DFT results

[DFT-r2SCAN] hexagonal intermetallic Y3PdIn5 [P-62m], [1-100] axis strained uniaxially by +1.5%: atomic volume = 24.2 Å3/atom
[optB88-vdW] cubic intermetallic Ag2CuSn [Fm-3m], P = 4 GPa: density of states N(E) averaged over approximately E_F ± 0.2 eV = 0.219 states/eV per atom, mean Fermi speed = 11.71 10⁵ m/s
[DFT-r2SCAN] tetragonal intermetallic Zr4Ti4ZnAg3 [I4mm]: formation energy = -0.07 eV/atom
[DFT-PBEsol] trigonal intermetallic RuCoNi [P3m1]: magnetic moment = 0.76 Bohr magnetons per atom
[DFT-PBEsol] monoclinic intermetallic Ni6Ga2Al [C2/m]: density of states N(E) averaged over approximately E_F ± 0.2 eV = 0.798 states/eV per atom
[SevenNet-0 (machine-learned potential)] hexagonal PuF3 (plutonium(III) fluoride) [P63/m]: arithmetic mean of the Voigt and Reuss shear moduli = 19.25 GPa, Hill-averaged Young's modulus = 51.23 GPa, single-crystal elastic constant C11 = 59.63 GPa, single-crystal elastic constant C12 = 39.41 GPa, single-crystal elastic constant C13 = 38.20 GPa, single-crystal elastic constant C33 = 124.9 GPa
[DFT (LDA)] rhombohedral cadmium gallium bismuth telluride (CdGaBiTe) [R3m] (remark: doubtful: it includes the strain energy of another functional's geometry): formation energy = -0.13 eV/atom
[rev-vdW-DF2] trigonal Nb2ReS3Se3 [P3m1]: density of states N(E) averaged over approximately E_F ± 0.2 eV = 0.840 states/eV per atom
[SevenNet-l3i5 (machine-learned potential)] Co3RuNi4Si4 [Cm] (remark: doubtful: it relaxed to a cell whose proportions differ from the given one's by over 8%): atomic volume = 11.4 Å3/atom
[WC] monoclinic Al2GaBN4 [P2/m]: computed band gap E_g = 1.90 eV
[DFT-r2SCAN] hexagonal niobium lithium aluminum carbide (Nb4LiAlC2) [P-6m2]: formation energy = -0.41 eV/atom
[DFT-PBEsol] rhombohedral Ta4B3P [R-3m], lattice fixed to that of Ta4C3P: density of states N(E) averaged over approximately E_F ± 0.2 eV = 0.426 states/eV per atom
[HISS] Ba2IrO6 [Fm-3m], +3% biaxial strain in the (110) plane (remark: doubtful: the cell isn't fully relaxed): density of states N(E) averaged over approximately E_F ± 0.2 eV = 0.436 states/eV per atom, ΔE vs. the undeformed cell = -0.311 meV atom⁻¹, direction-averaged in-plane stress σ_ip (positive for tension) = 2.697 GPa
[TPSSh] orthorhombic Zn8SeTe7 [Pmm2]: absorption edge at α = 10 μm⁻¹ = 3.066 eV, reflectance at 589 nm = 25.59 %, optical constant n at 589 nm = 3.047, optical constant n at 193 nm = 1.797
[DFT-PBEsol] monoclinic GaIn3S4Te2 [Cm], P = 1.5 GPa (remark: doubtful: the average over energy may be far from the value at the Fermi level itself, and can even change the other way): density of states N(E) averaged over approximately E_F ± 0.2 eV = 0.081 states/eV per atom
[DFT-PBEsol] tetragonal intermetallic YFeCd5 [P4/mmm], lattice fixed to that of YFeIn5: K_0 = 62 GPa
[BEEF-vdW] cubic SiTe2 (silicon ditelluride) [Pa-3]: density of states N(E) averaged over approximately E_F ± 0.4 eV = 0.644 states/eV per atom, relative energy (octahedral 1T polymorph taken as zero) = 175.0 meV atom⁻¹
[MACE-MPA-0 (machine-learned potential)] HfTa3C3Si [R3m] (remark: without LO-TO splitting): top zone-centre optical mode = 629 cm⁻¹
[DFT-HSE06] orthorhombic Zn2Pb2S3Te [Amm2]: computed minimum direct band gap = 1.872 eV
[DFT-r2SCAN] cubic Lu4AsP3 [Pm-3m]: arithmetic mean of the Voigt and Reuss shear moduli = 71.02 GPa, Hill-averaged Young's modulus = 169.5 GPa, single-crystal elastic constant C11 = 221.1 GPa, single-crystal elastic constant C12 = 27.70 GPa, single-crystal elastic constant C44 = 57.66 GPa, Hill-averaged Poisson ratio = 0.194
[DFT-PBEsol] ε-dititanium nitride [P42/mnm], [001] axis strained uniaxially by -3%: atomic volume = 11.8 Å3/atom [observed: unstrained Ti2N (P42/mnm): volume 12.37 Å³/atom (diffraction)]
[DFT-HSE06] tetragonal intermetallic Ta5WMo4 [P4/mmm]: softest optical mode frequency at q = 0 (negative if unstable) = 31.66 cm⁻¹
[DFT-r2SCAN] orthorhombic Hg3CdS2TeSe [Imm2], Imm2-ordered, unlike-pair fraction 50%: atomic volume = 29.1 Å3/atom
[r2SCAN+D3(BJ)-ATM] monoclinic intermetallic Hf2Pd3Au4 [C2/m], [010] axis strained uniaxially by +0.8%: density of states N(E) averaged over approximately E_F ± 0.2 eV = 0.306 states/eV per atom
[DFT-r2SCAN] Ni5In2 [Cccm], +3% biaxial strain in the (001) plane, other dimensions held: density of states N(E) averaged over approximately E_F ± 0.4 eV = 1.048 states/eV per atom, direction-averaged in-plane stress σ_ip (positive for tension) = 9.043 GPa
[DFT-PBEsol] trigonal Mg2HgS2Te [P3m1], [0001] axis strained uniaxially by -0.5%: ΔE vs. the undeformed cell = 0.118 meV atom⁻¹, uniaxial tensile stress (negative in compression) = -0.275 GPa
[PET-OMat-S (machine-learned potential)] tetragonal intermetallic FeCo2Ga4 [I4/mmm], -1.2% (001) biaxial strain: atomic volume = 13.3 Å3/atom
[DFT-PBEsol] orthorhombic intermetallic Co4Ni [Immm], -0.8% (100) biaxial strain: atomic volume = 10.3 Å3/atom
[DFT-r2SCAN] tetragonal lanthanum copper cobalt phosphide (LaCuCoP2) [I-4m2] (remark: doubtful: it relaxed to a cell whose proportions differ from the given one's by over 8%): reflectance at 589 nm = 41.82 %, optical constant n at 589 nm = 2.445, imaginary refractive index (589 nm) = 2.223, optical constant n at 193 nm = 1.861, imaginary refractive index (193 nm) = 1.884
[r2SCAN+D3(BJ)] Zr4N4AtI3 [P-1]: reciprocal of the direction-averaged inverse hole effective mass = 0.398 m_0, energy relative to the Fmm2 ordering = 0.098 meV atom⁻¹
[DFT-PBEsol] orthorhombic iron indium boride (Fe3In2B2) [Cmmm], non-spin-polarized: cell parameter a = 2.916 angstrom, unit-cell edge length b = 19.23 angstrom, unit-cell parameter c = 2.847 angstrom, density ρ = 8.710 g/cm^3, mean nearest-neighbor separation = 2.225 angstrom
[rVV10] rhombohedral intermetallic Ti7Cr6 [R-3m]: density of states N(E) averaged over approximately E_F ± 0.4 eV = 1.224 states/eV per atom